DFT results

TmMg₇ intermetallic in Cmcm
functional: r2SCAN
remark: 4f moments left out
magnetic moment: 0.00 μB per atom

Ba₂ZnTeO₆ in Fm3̄m
functional: PBEsol
magnetic moment: 0.00 μB per atom

Ag₂MgSiO₄ in Pc
functional: HSE06
magnetic moment: 0.00 μB per atom

mercury beryllium sulfide HgBeS₂ in I4̄2d
functional: r2SCAN
magnetic moment: 0.00 μB per atom

gadolinium ruthenium oxide Gd₅Ru₂O₁₂ in C2/m
functional: r2SCAN
magnetic moment: 0.00 μB per atom

Mg2SeS in P-4m2
functional: r²SCANh
magnetic moment: 0.00 μB per atom

La2NiP in Cmcm
functional: r²SCAN+rVV10
magnetic moment: 0.00 μB per atom

Hf3Te2 in I4/mmm
functional: optB86b-vdW
magnetic moment: 0.00 μB per atom

lutetium germanide Lu₃Ge₄ in Cmcm
functional: r2SCAN
magnetic moment: 0.00 μB per atom

TaMo4 in I4/mmm
functional: r2SCAN
magnetic moment: 0.00 μB per atom

zinc osmium oxide ZnOsO₄ in Cmmm
functional: r2SCAN
magnetic moment: 0.00 μB per atom

thortveitite-type In₂Si₂O₇
functional: B3LYP
magnetic moment: 0.00 μB per atom

titanium aluminum carbide Ti₃AlC₄ in Pm3̄m
functional: r2SCAN
magnetic moment: 0.00 μB per atom

RbDyCdSe3 in Cmcm
functional: r²SCAN+rVV10
remark: 4f moments left out
magnetic moment: 0.00 μB per atom

ZrP₂S₇ in Fddd
functional: r²SCAN+rVV10
magnetic moment: 0.00 μB per atom

yttrium bismuth selenide Y₄BiSe₂ in Cmcm
functional: r2SCAN
magnetic moment: 0.00 μB per atom

Fe₅SiB₂ in I4/mcm
functional: r2SCAN
magnetic moment: 1.41 μB per atom
experimental value: saturation moment per atom = 1.133 μB (tetragonal Cr5B3 type, ceramic, 5 K, SQUID magnetometry)

PbLaSe3 in P21/c
functional: r²SCAN+rVV10
magnetic moment: 0.00 μB per atom

Li2IrGa in F-43m
functional: r2SCAN
magnetic moment: 0.00 μB per atom

manganese ruthenium phosphide MnRuP in Pnma
functional: r2SCAN
magnetic moment: 0.00 μB per atom

Ba3Pt in R-3
functional: r2SCAN
magnetic moment: 0.00 μB per atom

Mo₃Cr₁₃ intermetallic in Amm2
functional: r2SCAN
magnetic moment: 0.01 μB per atom

Cu₄CdZnSn₂S₈ in C2
functional: HSE06
magnetic moment: 0.00 μB per atom

PtAg₅ intermetallic in C2/m
functional: r2SCAN
magnetic moment: 0.00 μB per atom